* Cu2HgSnS2Se2 in Fmm2: r²SCAN lattice constant a 8.083 Å, lattice constant b 8.092 Å, lattice constant c 11.23 Å, density 6.045 g/cm³, mean distance to the nearest neighbour 2.390 Å
* Rh2CuAl9 in P-3m1: PET-OMat-S (machine-learned potential) energy of formation -0.34 eV per atom
* Cu2ZnI4 in I-42m, uniaxial [100] strain of +1%: r²SCAN lowest optical phonon at the zone centre (negative if imaginary) 50.35 cm⁻¹, mean electronic relative permittivity 4.995, long-wavelength refractive index (mean over directions) 2.235
* In2Te5 in I4/m: PET-OMAD-S (machine-learned potential) volume 33.1 Å³ per atom [expt.: In2Te5 (C2/c): volume = 35.19 Å³/atom (diffraction)]
* CaZn2PBr3 in Pm: r²SCAN lowest optical phonon at the zone centre (negative if imaginary) 37.93 cm⁻¹
* HfTi2S6 in P-31m, (0001) biaxial strain, ε = -1.5%: rVV10 lowest optical phonon at the zone centre (negative if imaginary) 60.70 cm⁻¹
* In3AsS3 in Cm: AM05 (remark: doubtful: the gap is so narrow that the bands may be inverted) hole mass (harmonic mean over directions) 0.760 m_e
* K2NaAs in F-43m: PET-OMat-S (machine-learned potential) longitudinal speed of sound in a polycrystal 2.995 km/s, transverse speed of sound in a polycrystal 1.292 km/s, elastic Debye temperature 139.8 K
* Ru3Zn2Si in P2/m: optB88-vdW calculated band gap 0.00 eV
* MgCu2S2Se in I-4m2: PBEsol lowest optical phonon at the zone centre (negative if imaginary) 75.30 cm⁻¹
* Au2HgSiSSe3 in Cm: HSE06 density 7.028 g/cm³, mean distance to the nearest neighbour 2.313 Å, lattice constant a 9.007 Å, lattice constant b 7.879 Å, lattice constant c 7.347 Å, β of the conventional cell 126.1 °
* Hf2N2S in P-3m1, under 2 GPa pressure: HSE06 calculated band gap 1.82 eV
* Ag3NbS2Se2 in Cmm2: PBEsol bulk modulus 28 GPa
* ordered Sn0.5Si0.5O2 in Cmmm: MACE-MPA-0 (machine-learned potential) volume 10.2 Å³ per atom
* ZrMoN in P4/nmm, under 12 GPa pressure: r²SCAN change in volume -4.211 %
* KS in P6_3/mmc: Hartree-Fock volume 34.1 Å³ per atom
* Be2Zn3S4Te in R3m: r²SCAN (remark: without LO-TO splitting) top optical phonon 612 cm⁻¹
* Nb4C2SnS in P-6m2: PET-OMat-S (machine-learned potential) energy of formation -0.65 eV per atom
* BiSbSSe2 in C2/m: SevenNet-0+D3(BJ) (machine-learned potential) energy of formation -0.37 eV per atom
* Hf2B in R-3m: PBEsol (remark: without LO-TO splitting) top optical phonon 804 cm⁻¹
* LaCo2B2 in I4/mmm: MACE-MPA-0 (machine-learned potential) volume 13.1 Å³ per atom
* BaZnO2 in Cmcm, +1% biaxial strain in the (010) plane: PBEsol volume 15.3 Å³ per atom [expt.: unstrained BaZnO2 (P3121): volume = 17.00 Å³/atom (diffraction)]
* SiGe3 in Cmcm: r²SCAN (remark: without LO-TO splitting) top optical phonon 399 cm⁻¹
* MgTiPdIn in P4mm: HSE06 density of states within about 0.2 eV of the Fermi level 0.419 states/eV per atom
* Ag2CuAsSe4 in I-4: SevenNet-0 (machine-learned potential) bulk modulus 46 GPa
* Ti2Zn in P-62m: HSE06 (remark: doubtful: it relaxed to a cell whose proportions differ from the given one's by over 8%) lowest optical phonon at the zone centre (negative if imaginary) 128.3 cm⁻¹
* BeO in P42/mnm: N12 volume 7.0 Å³ per atom [expt.: volume = 6.97 Å³/atom (diffraction)]
* BaSnF4 in Amm2: HSE06 calculated band gap 4.26 eV
* Ti2SiC in P4/mmm: PBEsol density of states within about 0.4 eV of the Fermi level 0.260 states/eV per atom, highest zone-centre vibration of the computed cell 548.5 cm⁻¹
* PdTeO4 in C2/c: HSE06 calculated smallest direct gap 2.104 eV
* Al3NO3 in R-3m: LDA calculated smallest direct gap 4.216 eV
* LiScAlBiO6 in R3: r2SCAN+SOC volume 11.0 Å³ per atom